{"formula": "SmScO3", "sg": "Pnma", "case": "on the r2SCAN structure", "xc": "mTASK", "remark": "4f levels left out", "theoretical band gap [eV]": 6.0, "experimental value": "SmScO3 (Pnma): optical gap 5.55 eV (from extrapolating the direct absorption edge, at an unstated temperature, by spectroscopic ellipsometry, on a film)"}
{"formula": "half-Heusler BiGdPd", "xc": "PBE+D3", "theoretical least direct gap [eV]": 0.10, "experimental value": "band gap 0.07 eV (polycrystal, thermal activation of resistivity above room temperature)"}
{"formula": "rock-salt EuSe", "sg": "Fm-3m", "xc": "GGA-PBE", "remark": "the same as its TO mode, since it is a metal in this method", "LO phonon at Γ [cm⁻¹]": 133, "experimental value": "zone-centre LO phonon 176 cm⁻¹ (cubic, 4.2 K, Raman scattering)"}
{"formula": "hashemite (BaCrO4)", "xc": "r2SCAN+D3", "bulk modulus [GPa]": 57, "experimental value": "bulk modulus 53.3 GPa (powder, synchrotron X-ray diffraction in a diamond-anvil cell with helium)"}
{"formula": "La2O7Ti2", "sg": "P2_1, monoclinic", "xc": "LAK", "theoretical least direct gap [eV]": 3.51, "experimental value": "band gap 3.8 eV (monoclinic perovskite)"}
{"formula": "trirutile O6Sb2Zn", "case": "on the r2SCAN structure", "xc": "r2SCAN0", "theoretical band gap [eV]": 4.0, "experimental value": "band gap 3.38 eV (tri-rutile, single crystal, optical absorption)"}
{"formula": "K2O3Si", "sg": "P2_1/c, monoclinic", "xc": "vdW-DF-cx", "theoretical least direct gap [eV]": 4.09}
{"formula": "Ba3GeS5", "sg": "Pnma, orthorhombic", "case": "on the r2SCAN+rVV10 structure", "xc": "r2SCANh", "theoretical band gap [eV]": 3.1, "experimental value": "band gap 3.0 eV (orthorhombic, single crystal)"}
{"formula": "USi2", "sg": "I41/amd", "xc": "PET-OMATPES (a learned potential that was trained on r2SCAN), at its own relaxed structure and not DFT's", "formation energy [eV/atom]": -0.4, "experimental value": "formation enthalpy -131 kJ/mol (direct-reaction calorimetry)"}
{"formula": "vacancy-ordered double perovskite Cs2TeBr6", "sg": "Fm-3m", "xc": "rev-vdW-DF2", "lattice constant a [Å]": 10.900, "experimental value": "a = 10.888 Å (diffraction)"}
{"formula": "NASICON-type O12P3RbTi2", "xc": "RPBE", "bulk modulus [GPa]": 106, "experimental value": "bulk modulus 104 GPa (R-3c, single crystal, high-pressure single-crystal XRD)"}
{"formula": "SSiZr", "sg": "P4/nmm, tetragonal", "xc": "BEEF-vdW", "formation energy [eV/atom]": -1.2}